| crystal | space group | theory | average volume per atom [Å³ per atom] | experiment |
|---|---|---|---|---|
| Ir2 Sc3 Tl1 | P4/mmm | GGA-PBEsol | 18.4 | - |
| Ca2 Hf1 Nb1 Sb4 | P2/m | r²SCAN | 27.1 | - |
| BaAl2O4 | P6322 | PBEsol+D3(BJ) | 14.6 | volume 14.82 Å³/atom (diffraction) |
| Ag4 Br3 I1 | Pm-3m | r2SCAN+SOC | 25.4 | - |